Computed values

PBE+D3(BJ) gives an ultrathin sheet of 3R-niobium diselenide [R3m, #160] (1 layer) a mean distance to the nearest neighbour of 2.602 Å, a height between the outermost atoms of 3.370 Å and a lattice constant a of 3.433 Å.

HSE06@PBE gives an ultrathin sheet of ordered HfS₀.₅Se₁.₅ [Pm, #6] (1 layer) an ionization potential of 6.14 eV.

DFT-PBEsol predicts that the (001) facet of Nb₅Te₄ [I4/m, #87] (3.6 Å film) has a work function of 4.11 eV.

HSE06@PBE gives an ultrathin sheet of ordered In₀.₅Ga₀.₅Se [P3̄m1, #164] (1 layer) a calculated smallest direct gap of 2.428 eV.

DFT-r2SCAN gives the (010) facet of Cd₃S₂Se [Imm2, #44] (12.6 Å film) an electron affinity of 4.35 eV.

HSE03 predicts that the (112̄0) facet of Li₂NbBiO₆ [R3̄, #148] (5.2 Å film) has an ionization potential of 7.69 eV.

HSE06@PBE gives an ultrathin sheet of Al₃In₃Se₄S₂ (remark: doubtful) an ionization potential of 6.52 eV.

SCAN gives SnPbSe2 [P4/mmm] (remark: doubtful: it includes the strain energy of another functional's geometry) an energy of mixing from PbSe and SnSe in the Fm-3m structure of 6.395 meV/atom.

DFT-PBE gives the (100) facet of Ba₂TiMnSb₄ [I4̄m2, #119] (8.9 Å film) (remark: doubtful) a mean distance to the nearest neighbour of 2.960 Å, a distance between the film's outermost nuclei of 8.429 Å and a shortest distance between two atoms of 2.679 Å.

r²SCAN+rVV10 predicts that the (001) facet of LiTiO₂ [I4₁/amd, #141] (6.3 Å film) has a density of states within about 0.2 eV of the Fermi level of 0.253 states/eV per atom.

SevenNet-l3i5+D3(BJ) (machine-learned potential) predicts that a neutral As-on-Al antisite defect (site 2 of 2) in Al₂AsPO₈ [P222, #16] (24-atom cell, from the pure elements) has a formation energy of 6.01 eV.

DFT-PBEsol predicts that the (112̄0) facet of SnGe₄STe₄ [R3m, #160] (4.2 Å film) has an ionization potential of 4.62 eV.

DFT-HSE06 gives a neutral Ge-on-Si antisite defect in ordered Si₀.₅Ge₀.₅ [P3m1, #156] (36-atom cell) a calculated widest gap near the Fermi level of 1.167 eV and a calculated gap between filled and empty levels of 1.167 eV. When Si0.5Ge0.5 (alloy, amorphous) is measured, the optical gap is 1.43 eV (film, hydrogenated a-Si,Ge:H, about 50 at.% Ge, magnetron sputtered, Tauc plot).

DFT-PBEsol predicts that the (100) facet of HfNiSi₂ [Pmn2₁, #31] (3.8 Å film) has a surface energy of 1.71 J/m2.

DFT-r2SCAN predicts that the (0001) facet of β-silicon nitride (4.4 Å film) (remark: doubtful: it includes the strain energy of another functional's geometry) has a surface energy of 3.19 J/m2. Measurements on Si3N4 (phase not stated) find a mean surface energy of 1.8 J/m² (clean powder surface).

DFT-PBEsol predicts that Y3InAlN5 [Imm2] has a formation energy of -1.21 eV/atom.

HSE06@PBE predicts that GeHfO4 [P63mc] has a calculated smallest direct gap of 6.268 eV.

DFT-PBE gives Cl on the O site in CoNiO₂ [R3̄m, #166] (1 in 14) a density of states within about 0.4 eV of the Fermi level of 0.576 states/eV per atom, a spin polarisation near the Fermi level of -67.72 %, a net spin moment of the cell of 6.086 μB and a largest spin moment on one atom of 2.309 μB.

DFT-PBEsol gives the (100) surface of CaAg [Cmcm] (6.1 Å film) a density of states within about 0.2 eV of the Fermi level of 0.575 states/eV per atom.

MACE-MPA-0 (machine-learned potential) gives CoAg₂Cu [P4mm, #99] a volume of 14.8 Å³/atom.

HSEsol gives Hf substituting for Y in M'-YTaO4 [P2/c] (25% Hf) (remark: doubtful: a missing or small moment may come from starting with too little spin, or none) a calculated widest gap near the Fermi level of 4.759 eV, a calculated gap between filled and empty levels of 0.000 eV, a net spin moment of the cell of 0.000 μB and a largest spin moment on one atom of 0.001 μB. Experimentally, YTaO4 (P2/c) has an optical gap of 5.1 eV (at an unstated temperature, from absorption and luminescence, on a powder).

DFT-r2SCAN gives InGaAl₄N₆ [R3, #146] (remark: doubtful: it includes the strain energy of another functional's geometry) an energy of mixing from GaAl2N3 and InAl2N3 in the R3 structure of -1.729 meV/atom.

PBE+D3 gives the (111) facet of Al₃Ag [Pm3̄m, #221] (11.6 Å film) (remark: doubtful: it includes the strain energy of another functional's geometry) a surface energy of 0.94 J/m2.

SevenNet-0 (machine-learned potential) gives Cd3Ag3In2 [Fmmm] a formation energy of -0.02 eV/atom.

r²SCANh predicts that a neutral vacancy on the Hf sublattice (site 1 of 2) in GeHf₅N₈ [I4̄, #82] (28-atom cell) has a calculated widest gap near the Fermi level of 1.308 eV, a calculated gap between filled and empty levels of 0.728 eV, a net spin moment of the cell of 4 μB and a largest spin moment on one atom of 0.586 μB.

PBE+D3(BJ) predicts that InAlSSe [Pm, #6] has a formation energy of -0.63 eV/atom.

PBE0@PBE predicts that the (110) surface of HfSnS4 [Imma] (7.7 Å film) has an electron affinity of 4.66 eV.

PBE+D3(BJ) predicts that As on the S site in ordered AlSe₀.₇₅S₀.₂₅ [P3m1, #156] (1 in 4) has a substitution energy of 2.21 eV.

DFT-PBEsol predicts that the (112̄0) facet of Ga₃PAsSb [P3m1, #156] (4.1 Å film) has an ionization potential of 5.20 eV.

optB88-vdW gives the (010) facet of Ti₅Nb [Cm, #8] (5.7 Å film) a work function of 3.59 eV.

PET-MAD-S 1.6 (machine-learned potential) gives As substituting for N (site 2 of 3) in HfTiNbN3 [C2] (1 in 15) a substitution energy of 4.45 eV.

DFT-PBEsol gives the (101̄0) facet of W₂AlN [P6₃/mmc, #194] (4.9 Å film) a density of states within about 0.2 eV of the Fermi level of 0.774 states/eV per atom.